1T-HfSe2 (P-3m1) by GW (G₀W₀@LDA) → computed bandgap 0.73 eV [lab value: band gap = 1.1 eV]
CCrTaW (P-3m1), uniaxial strain ∥ [0001]: +2.4%, transverse dimensions constant by PBEsol → computed bandgap 0.00 eV
Al₂InP₃ (P3m1), uniaxial [1-100] strain of +1% by HSE06@PBE → computed bandgap 1.97 eV
ordered In₀.₂₅Ga₀.₇₅P (Cm) by HSE06@PBE → computed bandgap 1.85 eV
Ta (Im-3m), at 12 GPa by r2SCAN → computed bandgap 0.00 eV [lab value: Ta (Im-3m) at ambient pressure: band gap = 0 eV (a metal, no gap)]
wurtzite gallium arsenide, lattice parameters set to AlAs values by HSE06 → computed bandgap 1.08 eV [lab value: unstrained GaAs (F-43m): band gap = 1.4 eV (300 K)]
Pb2SSe (C2/m) by r2SCAN → computed bandgap 0.69 eV [lab value: PbS0.5Se0.5 (alloy, Fm-3m): band gap = 0.33 eV (300 K)]
AgCrSe2 (R3m), no spin by LDA (VWN) → computed bandgap 0.00 eV [lab value: AgCrSe2 (ordered layered phase, R3m): band gap = 0.5 eV (single crystal, optical conductivity from reflectivity)]
ordered LuTa₀.₅Nb₀.₅O₄ (P2) by PBE → computed bandgap 3.63 eV
NbW2MoSe8 (Pmm2), -2% uniaxial strain along [001] by LDA → computed bandgap 0.00 eV
In2Te5 (I4/m) by HSE06@PBE → computed bandgap 1.24 eV
A-type yttria (P-3m1), lattice parameters set to Gd₂O₃ values by PBE0 → computed bandgap 6.40 eV [lab value: unstrained Y2O3 (Ia-3): band gap = 5.5 eV]
KTaO3 (Pm-3m), -2% biaxial strain in the (001) plane by r2SCAN → computed bandgap 2.63 eV [lab value: unstrained KTaO3 (Pm-3m): band gap = 3.6 eV (powder, diffuse reflectance absorption spectroscopy)]
Ga₄Ru₃ (C2/m), (100) in-plane biaxial strain of +1% by r2SCAN → computed bandgap 0.00 eV
AgS₄Ta₂, ultrathin sheet by PBE+SOC → computed bandgap 0.00 eV
rock-salt ScN (Fm-3m), on the lattice of HfN by vdW-DF-cx → computed bandgap 0.00 eV [lab value: unstrained ScN (Fm-3m): band gap = 0.9 eV]
ordered Ga₀.₅Al₀.₅BN₂ (Cm) by WC → computed bandgap 3.96 eV
cubic potassium cadmium fluoride by PBEsol → computed bandgap 2.93 eV
AlB3As4 (P-43m), -4.5% biaxial strain in the (001) plane, other dimensions held by HSE06 → computed bandgap 1.18 eV
Sc2Se3 (Pnma), -2% biaxial strain in the (100) plane by BLYP → computed bandgap 0.28 eV [lab value: unstrained Sc2Se3 (Fddd): band gap = 2.13 eV]
GaO₃Sc (R3c), lattice parameters set to ScAlO₃ values by PBE → computed bandgap 4.47 eV
SeSnTe (Pm), lattice parameters set to MoSeTe values by LDA → computed bandgap 0.00 eV
Li2TiF6 (P42/mnm), -1.5% biaxial strain in the (001) plane by HSE06 → computed bandgap 6.69 eV
Fe2Pt3Ni3 (Pmm2), +0.8% biaxial strain in the (001) plane by SCAN → computed bandgap 0.00 eV